DFT results

formula; space group; case; theory; remark; volume [Å³/atom]; experimental value
AuCu; Pm-3m; -; rSCAN; -; 14.6; AuCu (P4/mmm): volume = 14.39 Å³/atom (diffraction)
tetragonal GdAgSe2; I4_1md, No. 109; at a pressure of 3 GPa; DFT (PBEsol); -; 22.6; -
trigonal RbCdSbCl6; P312, No. 149; (0001) plane strained biaxially by +2.4%; DFT (PBEsol); -; 32.5; -
tetragonal CrCo5Cu2; I4/mmm, No. 139; -; hybrid DFT (HSE06); doubtful: the cell isn't fully relaxed; 12.4; -
tetragonal Ba2Fe2OSe2Cl2; I4/mmm, No. 139; -; hybrid DFT (HSE06); -; 22.5; -
orthorhombic ordered Zn0.75Hg0.25Se; Fmm2, No. 42; Aem2 site ordering; Stillinger-Weber (force field); -; 24.0; -
triclinic ordered Zn1.5Cd0.5GaNO2; P1, No. 1; uniaxial [100] strain of +1.5%; DFT (r2SCAN); -; 12.5; -
monoclinic ordered In2.5Ga0.5AlNP3; Cm, No. 8; uniaxial [001] strain of -1%; DFT (r2SCAN); -; 20.9; -
TlInMnSnI6; R3; -; DFT (r2SCAN); -; 41.0; -
rhombohedral Ba2SrIn3Sn3H3; R3, No. 146; -; MACE-MPA-0 (machine-learned potential); -; 25.8; -
NbReS3Se; P3m1; -; rVV10; -; 19.7; -
rhombohedral Pb4CdSe3Te2; R-3m, No. 166; -; r²SCAN+rVV10; -; 29.5; -
rutile nickel fluoride; P4_2/mnm, No. 136; -; DFT (r2SCAN); not the ground state; 11.1; volume = 11.11 Å³/atom (diffraction)
CoRu7; Fm-3m; -; DFT (PBEsol); -; 13.0; -
tetragonal Cu2CdHfSe4; I-42m, No. 121; -; hybrid DFT (HSE06); -; 24.8; -
Mo3ReS6Te2; Imm2; -1.5% biaxial strain in the (010) plane; rev-vdW-DF2; -; 19.1; -
orthorhombic Au4InSb3; Cmmm, No. 65; (010) plane strained biaxially by -0.75%; DFT (r2SCAN); -; 22.8; -
tetragonal dihafnium silicide; I4/mcm, No. 140; -; hybrid DFT (HSE06); -; 18.7; -
cubic Sr2YFeO6; Fm-3m, No. 225; -; DFT (PBEsol); -; 12.8; -
orthorhombic MnRh; Pmma, No. 51; -; DFT (PBEsol); "not the ground state; doubtful"; 11.9; MnRh (Pm-3m): volume = 14.20 Å³/atom (diffraction)
tetragonal Sr4Zr3O10; I4/mmm, No. 139; uniaxial [100] strain of +2%; DFT (PBEsol); -; 14.8; -
trigonal MgInFeCl6; P312, No. 149; -; DFT (r2SCAN); -; 23.9; -
monoclinic LiAuH2S2; Pm, No. 6; at a pressure of 3 GPa; DFT (PBEsol); -; 14.2; -
rhombohedral rubidium lead trichloride; R-3, No. 148; -; DFT (r2SCAN); -; 36.4; -